DFT results

Within SCAN, RuCoSi2 [P4/mmm] is found to have an electronic DOS in a window of about ±0.2 eV centered on the Fermi energy of 0.403 states/eV per atom and an average vF of 4.193 10⁵ m/s. Within PBE, B2 TaMo is found to have a bulk modulus B of 230 GPa. Within r²SCAN, β-Sn (biaxially strained by +4.5% in the (001) plane) is found to have an atomic volume of 29.2 Å³ per atom. In the lab, unstrained Sn (I41/amd) shows a volume of 27.06 Å³/atom (298 K, diffraction). Within PBEsol, ceria (CeO2) [Fm-3m, cubic] (remark: without LO-TO splitting) is found to have a top zone-centre optical mode of 435 cm⁻¹. As measured, CeO2 (Fm-3m) has a highest zone-centre phonon of 465 cm⁻¹ (fluorite). SiGe [P-6m2, hexagonal] (biaxially strained by +2.4% in the (0001) plane) was studied in r²SCAN, where its E_strained − E_unstrained equals 15.39 meV atom⁻¹ and its ⟨σ∥⟩ (tension positive) equals 4.729 GPa. Within PBEsol, MoTaCN [P3m1] is found to have an atomic volume of 10.3 Å³ per atom. Within PBEsol, Cd2SeTe [R3m, rhombohedral] is found to have an atomic volume of 31.2 Å³ per atom. Within PBEsol, Ta2Ag [P-3m1, trigonal] (in the unit cell of Mo2Ag) is found to have an average distance from each atom to its closest neighbor of 2.596 Å and an average distance from the Ta site to its 14 nearest neighbors of 2.912 Å. O3-NaRhO2 [R-3m, rhombohedral] (biaxially strained by +2% in the (0001) plane) was studied in PBE, where its atomic volume equals 11.4 Å³ per atom. Experimentally, unstrained NaRhO2 (R-3m) has a volume of 10.75 Å³/atom (diffraction). In2AlNAs2 [I-4m2, tetragonal] was studied in PBE, where its calculated band gap Eg equals 0.00 eV. Within AM05, ScRu [Pm-3m, cubic] (in the unit cell of TiRu) is found to have an electronic DOS in a window of about ±0.2 eV centered on the Fermi energy of 0.721 states/eV per atom, an average vF of 6.152 10⁵ m/s, a GH of 87.71 GPa, a VRH Young's modulus of 235.7 GPa, an elastic tensor component C11 of 392.1 GPa and an elastic tensor component C12 of 180.9 GPa. Experimentally, unstrained ScRu (B2, Pm-3m) has a Young's modulus of 155 GPa. WVC2 [P-6m2, hexagonal] was studied in SevenNet-0 (machine-learned potential), where its elastic tensor component C44 equals 112.0 GPa, its Poisson's ratio (Voigt–Reuss–Hill average) equals 0.332, its isotropic aggregate VP equals 6.554 km s⁻¹, its transverse acoustic velocity vT in polycrystalline form equals 3.286 km s⁻¹ and its Debye temperature (elastic) equals 511.1 K.